First-principles data

1. CaLa2Sb2 in I4/mmm: r²SCAN atomic volume 33.7 Å^3/atom
2. CaYAlO4 in Cmcm: r²SCAN atomic volume 11.2 Å^3/atom
3. Ba2ScMoO6 in I4/mmm: r2SCAN+U atomic volume 13.8 Å^3/atom
4. CaCrO4·H2O in Pbca: PBE0 atomic volume 11.5 Å^3/atom; vs measured: volume 11.57 Å³/atom (diffraction)
5. La16Pd31HgB32C16 in I-42m: r²SCAN atomic volume 13.5 Å^3/atom
6. AgCd2GaSe2S2 in Cm: r2SCAN+rVV10 atomic volume 24.6 Å^3/atom
7. Cd4Te2SeS in I-42m: r2SCAN+rVV10 atomic volume 30.4 Å^3/atom
8. Ti4SiN2 in P6_3/mmc: r²SCAN atomic volume 12.3 Å^3/atom
9. HfZr2N4 in Pnma: HSE06 atomic volume 11.6 Å^3/atom
10. YbAgGe in P-62m: r²SCAN atomic volume 20.6 Å^3/atom; vs measured: volume 19.81 Å³/atom (diffraction)
11. Sr2Cu9Al in Cmmm: r²SCAN atomic volume 16.0 Å^3/atom
12. BaZnS2 in Pnma: r2SCAN+rVV10 atomic volume 24.4 Å^3/atom
13. Hg3TeSe2 in Imm2: r²SCAN atomic volume 31.4 Å^3/atom
14. SrZnSbF in P4/nmm: r²SCAN atomic volume 21.8 Å^3/atom
15. ordered Al2SiTe0.125Se0.875 in I-4: r2SCANh atomic volume 23.7 Å^3/atom
16. WTe3O12 in P-1: r²SCAN atomic volume 11.8 Å^3/atom